First-principles data

## La2CF2 in P-3m1, #164
r2SCAN meta-GGA results
remark: doubtful
lattice thermal conductivity parallel to c (300 K): 2.252 W/(m K)

## zinc sulfide (ZnS) in P42/mnm, #136
GGA-PBEsol results
remark: without LO-TO splitting
highest optical phonon frequency at Γ: 351 cm^-1
lab value: ZnS (F-43m): highest zone-centre phonon 278 cm⁻¹ (at 16 K, by Raman scattering)

## MgTiGa2 in P4/mmm, #123, +0.8% [001] uniaxial strain
DFT-LDA results
DOS near EF (about ±0.2 eV): 0.385 states/eV per atom
mean Fermi speed: 5.183 10⁵ m/s
strain energy: 0.547 meV/atom
applied uniaxial stress (σ > 0 for tension): 1.273 GPa

## Mg2InNbO6 in R3, #146
r2SCAN meta-GGA results
remark: without LO-TO splitting
highest optical phonon frequency at Γ: 752 cm^-1